Computed values

Hf2TiMoSi2 in #11 was studied in DFT-LDA, where its density of states within about 0.4 eV of the Fermi level equals 0.638 states/eV per atom and its largest spin moment on one atom equals 0.000 μB. Within r2SCAN meta-GGA, YScGa2N4 in #166 is found to have a formation energy of -1.1 eV per atom. Within DFT (PBEsol), a sheet of ScTeCl (+2% biaxial strain in its plane) is found to have a lowest optical phonon at the zone centre (negative if imaginary) of 123.9 cm⁻¹. Ce4AuPdCu2 in #47 (at 4 GPa) was studied in DFT (PBE), where its longest distance from Pd to its first shell of neighbours equals 3.139 Å and its change in volume equals -5.465 %. TlGaBi2 in #123 (-1.6% uniaxial strain along [100]) was studied in DFT (PBEsol) (remark: doubtful), where its mean Fermi velocity equals 6.366 10⁵ m/s and its energy relative to the unstrained cell equals -0.685 meV/atom. Within vdW-DF-cx, NbWTi2O8 in Immm (+3% uniaxial strain along [100]) is found to have a volume of 11 Å³ per atom. Within DFT (PBEsol), PbGe3Si2N8 in #5 is found to have a mean electron effective mass of 0.25 electron masses. ZrW2N3 in #139 was studied in PET-OMat-S (machine-learned potential), where its volume equals 11 Å³ per atom. Measurements on WSSe (alloy, P63/mmc) find an optical gap of 1.77 eV (1 layer, micro-photoluminescence peak). Within GW (G₀W₀@PBE), WSSe in #164 (remark: doubtful) is found to have a calculated smallest direct gap of 2.379 eV. Measurements on TiC (Fm-3m) find a C11 of 500 GPa (NaCl structure), a Poisson's ratio of 0.187 and a longitudinal speed of sound of 10.03 km/s (298 K). rock-salt TiC was studied in r2SCAN meta-GGA (remark: doubtful), where its elastic constant C11 equals 530.8 GPa, its Poisson's ratio (Hill average) equals 0.203 and its longitudinal speed of sound in a polycrystal equals 10.32 km/s. Within PBE0@PBE, SbNbCl8 in #65 is found to have a calculated band gap of 2.5 eV. Experimentally, GeTe (R3m) has an optical gap of 0.5 eV. Within DFT (PBEsol), alpha-GeTe is found to have a calculated band gap of 0.4 eV. Gd3Ni2CuPb12 in #189 was studied in PBE+U, where its formation energy equals 0.0 eV per atom. Within HSEsol, a sheet of SnPtS2Se2 (+2.4% biaxial strain in its plane) (remark: doubtful: it includes the strain energy of another functional's geometry) is found to have an energy relative to the unstrained cell of 38.23 meV/atom. Within GW (G₀W₀@PBE), BeZnSeTe in #25 (+3.6% biaxial strain in the (100) plane) is found to have a calculated smallest direct gap of 1.984 eV. Within DFT (PBEsol), ScInGa2O6 in R3 (R3 order with 54% unlike pairs) is found to have a lattice constant a of 5.218 Å, a lattice constant c of 13.91 Å, a density of 6.001 g/cm³ and a mean distance to the nearest neighbour of 2.005 Å. AgCu in #156 (-0.75% biaxial strain in the (11-20) plane) was studied in r2SCAN meta-GGA, where its strain normal to the (11-20) plane equals 0.861 %. Within TPSS, In2GaAlSe6 in #187 is found to have a formation energy of -0.5 eV per atom. Within DFT (PBEsol), PtVGeSi in #6 (+3% biaxial strain in the (001) plane, other dimensions held) is found to have a mean distance to the nearest neighbour of 2.505 Å, a shortest distance from Pt to its first shell of neighbours of 2.400 Å and a longest distance from Pt to its first shell of neighbours of 3.358 Å. Within DFT (PBEsol), HfNb3O8 in #121 is found to have a density of 7.724 g/cm³, a mean distance to the nearest neighbour of 2.016 Å, a lattice constant a of 4.996 Å, a lattice constant c of 10.08 Å and a mean distance from the Nb site to its 4 nearest neighbours of 2.016 Å. Experimentally, unstrained BN (hexagonal layered, P63/mmc) has a band gap of 6.08 eV (two-photon excitation spectroscopy). hexagonal BN (-2.4% uniaxial strain along [0001]) was studied in GW (G₀W₀@PBE), where its calculated band gap equals 4.8 eV. Au3Ga3Se5Te in Cm was studied in PBE+D3(BJ), where its density equals 7.430 g/cm³, its mean distance to the nearest neighbour equals 2.476 Å, its lattice constant a equals 18.03 Å, its lattice constant b equals 4.012 Å, its lattice constant c equals 8.362 Å and its β of the conventional cell equals 102.2 °. Within PBE+D3(BJ), AuInSSe in P3m1 is found to have a volume of 26 Å³ per atom. Within WC, InB4N5 in R3m (remark: doubtful: it includes the strain energy of another functional's geometry) is found to have a formation energy of -0.9 eV per atom. Measurements on MnTe (P63/mmc) find a band gap of 1.3 eV (roughly, an indirect gap, at liquid-helium temperature, on a bulk sample). Within HSEsol, MnTe in P63/mmc (-2% uniaxial strain along [11-20]) (remark: not the ground state) is found to have a calculated band gap of 0.0 eV. As measured, unstrained Cu3Sn (Pmmn) has a volume of 14.05 Å³/atom (diffraction). Within DFT (PBEsol), epsilon-Cu3Sn in #59 (+3.6% biaxial strain in the (001) plane) is found to have a volume of 14 Å³ per atom. Within GFN1-xTB (tight binding), anatase (TiO2) (-3% biaxial strain in the (110) plane, other dimensions held) is found to have an energy relative to the unstrained cell of 17.69 meV/atom and a mean in-plane stress, positive in tension of -9.916 GPa. Within DFT (PBE), Sr2HfSnO6 in #12 is found to have a mean distance from the Sn site to its 6 nearest neighbours of 2.087 Å. Within DFT (PBE), ZrTa3C4 in R-3m is found to have a volume of 12 Å³ per atom. Experimentally, unstrained Na2Ti2Sb2O (I4/mmm) has a volume of 20.40 Å³/atom (diffraction). Na2Ti2Sb2O in I4/mmm (+2.4% biaxial strain in the (110) plane) was studied in DFT (PBE), where its volume equals 21 Å³ per atom. Measurements on unstrained Sr2TiO4 (I4/mmm) find a volume of 13.58 Å³/atom (diffraction). Within rigid-ion Morse (force field), Ruddlesden-Popper Sr2TiO4 in #139 (+1.5% biaxial strain in the (100) plane) is found to have a volume of 14 Å³ per atom. Within DFT-LDA, Al3B5N8 in #156 (at 2 GPa) is found to have a volume of 9 Å³ per atom.